We ran r2SCAN+rVV10 on a Fe atom occupying a Te lattice site in h-gallium(II) telluride (1-in-16 replacement) (remark: doubtful: the moment doesn't fit the electron count, so bands are partly filled on this k-mesh) and found that its theoretical highest occupied to lowest unoccupied eigenvalue gap is 0.000 eV.

We ran LDA on ScCuSSe [C2/m] and found that its m<sub>h</sub>* (harmonic average over directions) is 0.339 m₀.

When Y2AuCuSi2 [P-6m2] is calculated with r2SCAN+SOC, the DOS within ~0.2 eV of E<sub>F</sub> is 0.399 states/eV per atom.

We ran r2SCAN+SOC on a neutral Rh-on-Ir antisite in Ir2RhGa4 [I4/mmm] (28-atom cell, from the pure elements) (remark: doubtful: it includes the strain energy of another functional's geometry) and found that its E<sub>form</sub> is -0.6 eV.

When Fe substituting for Co (8-fold site) in MnCo3Ga4 [P4/mmm] (1 in 12) is calculated with r2SCAN+rVV10 (remark: doubtful: the cells may be in different spin or electronic states, so their differences needn't come from the stated change), the DOS within ~0.4 eV of E<sub>F</sub> is 0.440 states/eV per atom, the degree of spin polarisation around E<sub>F</sub> is -18.16 % and the net spin magnetic moment per cell is 11.22 Bohr magnetons.

When the neutral Ge vacancy (next to 4 Sn) in ordered Sn<sub>0.5</sub>Ge<sub>0.25</sub>Si<sub>0.25</sub> [Cm] (24-atom supercell, referenced to the pure elements) is calculated with r²SCAN, the E<sub>form</sub> is 1.8 eV.

We ran r²SCAN on a K atom occupying a Li lattice site in lithium peroxide (LiO) [P4<sub>2</sub>/mnm] (1-in-16 replacement) (remark: doubtful: the cell isn't fully relaxed) and found that its theoretical largest eigenvalue gap in the neighborhood of the Fermi level is 3.552 eV and its theoretical highest occupied to lowest unoccupied eigenvalue gap is 3.552 eV. When undoped LiO (P63/mmc) is measured, the optical gap is 3.0 eV (powder, 295 K, UV/Vis diffuse reflectance).

We ran MACE-MPA-0 (machine-learned potential) on intermetallic TiTaNi<sub>2</sub>Al<sub>4</sub> [Pmm2] and found that its bulk elastic modulus is 148 GPa.

We ran HISS on the (0001) facet of intermetallic TaNi<sub>3</sub> [R-3m] (12.8 Å thick film) and found that its workfunction is 5.1 eV.

When the (110) facet of intermetallic Pd<sub>4</sub>Ni<sub>5</sub> [I4/mmm] (11.0 Å thick film) is calculated with PBEsol, the mean NN distance is 2.452 angstrom, the height difference between the highest and lowest nuclei in the film is 9.057 angstrom and the smallest interatomic separation is 2.386 angstrom.

When Cs<sub>2</sub>MoCl<sub>4</sub>I<sub>2</sub> [I4/mmm] is calculated with r2SCAN+rVV10, the largest local magnetic moment (spin contribution) is 1.496 Bohr magnetons.

We ran r²SCAN on a Bi atom occupying an In lattice site in intermetallic Pd<sub>3</sub>In [Pm-3m] (1-in-8 replacement) and found that its DOS within ~0.4 eV of E<sub>F</sub> is 0.663 states/eV per atom.

We ran PBEsol on lanthanum yttrium antimonide (La<sub>2</sub>YSb<sub>2</sub>) [P4/mbm] and found that its lattice parameter a is 8.316 angstrom, its c is 4.381 angstrom, its volumetric mass density is 6.690 g/cm³, its mean NN distance is 3.171 angstrom and its smallest interatomic separation is 3.166 angstrom.

When Nb2W3MoC6 [Pmm2] is calculated with PBEsol, the DOS within ~0.4 eV of E<sub>F</sub> is 0.453 states/eV per atom.

We ran OFR2 on intermetallic MgLaCuGa<sub>2</sub> [I-4m2] and found that its theoretical VBM–CBM gap is 0.0 eV.

We ran HSE06 on the (11-20) facet of GeHfO<sub>3</sub> [R3m] (5.8 Å thick film) and found that its surface formation energy is 0.6 J/m2.